mTASK gives CoFe₂Ni₂Pt (P4mm) a calculated band gap of 0.00 eV.
HSE06 gives Al₃IrNiRu (P3m1) a calculated band gap of 0.00 eV.
HSE06+D3 predicts that Zr3SeS5 (R3) (-1% biaxial strain in the (0001) plane) has a calculated band gap of 1.56 eV.
HSE06 predicts that SiGe (Fmmm) has a calculated band gap of 0.54 eV. Measurements on Si0.5Ge0.5 (alloy, amorphous) find an optical gap of 1.43 eV (film, hydrogenated a-Si,Ge:H, about 50 at.% Ge, magnetron sputtered, Tauc plot).
HSE06 predicts that wurtzite gallium phosphide (P6₃mc) (+3% (11-20) biaxial strain) has a calculated band gap of 1.89 eV. When GaP (P63mc) is measured, the band gap is 2.19 eV (nanostructure, film, 10 K, photoluminescence excitation).
r²SCAN gives Sr6Te4SSe (C2/m) a calculated band gap of 2.16 eV.
TASK gives Al3AsSb2 (Pmm2) a calculated band gap of 1.61 eV.
HSE06 predicts that Ni5InTe (P4/mmm) has a calculated band gap of 0.00 eV.
LDA predicts that InGa4Sb5 (R3m) (+1.2% biaxial strain in the (0001) plane) has a calculated band gap of 0.00 eV.
TASK predicts that ordered In₀.₂₅Al₀.₇₅As₀.₂₅Sb₀.₇₅ (Cm) has a calculated band gap of 1.43 eV.
HSE06 gives Gd₂PtRu₃ (R-3m) a calculated band gap of 0.00 eV.
SG4 predicts that AlPtSi (F-43m) has a calculated band gap of 0.00 eV.
DSH predicts that cubic SrF2 (Fm-3m) has a calculated band gap of 12.58 eV.
HSE06 predicts that AgBaGaZn₂ (Imm2) (external pressure of 2 GPa) has a calculated band gap of 0.00 eV.
HSEsol predicts that Zr4Ta4Se3S (I4mm) (on the lattice of Ti4Ta4Se3S) has a calculated band gap of 0.00 eV.
MS-PBEl gives ZnCdO2 (I-42d) (at 12 GPa) (remark: doubtful: the gap is so narrow that the bands may be crossed or inverted) a calculated band gap of 0.09 eV.
r²SCAN gives Ca2Au3Si (Pmm2) (on the lattice of Sr2Au3Si) a calculated band gap of 0.00 eV.
HSE06 predicts that calcium indium sulfide (Cccm) has a calculated band gap of 3.15 eV. Measurements on CaIn2S4 (Fd-3m) find an optical gap of 2.03 eV (powder, direct, hydrothermal microspheres, UV-Vis DRS Tauc plot).
HSE06 gives ordered In₀.₂₅Al₀.₇₅As (I-42m) a calculated band gap of 2.16 eV.
HSE06 predicts that rock-salt BaSe (Fm-3m) has a calculated band gap of 2.83 eV. Experimentally, BaSe (Fm-3m) has a band gap of 3.7 eV.
N12 predicts that H₂Mg₂O₃ (P-3m1) (-2% [11-20] uniaxial strain) has a calculated band gap of 4.21 eV.
SCAN+rVV10 predicts that ordered InP₀.₂₅As₀.₇₅ (Amm2) has a calculated band gap of 0.19 eV.
DD-r2SCANH predicts that tungsten dinitride (Fd-3m) (+3.6% (001) biaxial strain, out-of-plane dimension fixed) has a calculated band gap of 1.00 eV.
PBE0 gives Al₄C₄Si (P6₃mc) (+2% [1-100] uniaxial strain) a calculated band gap of 2.50 eV. In experiments on unstrained Al4C4Si (hexagonal wurtzite-type Al4C4Si, P63mc), the band gap is 2.5 eV (phase modulated spectroscopic ellipsometry).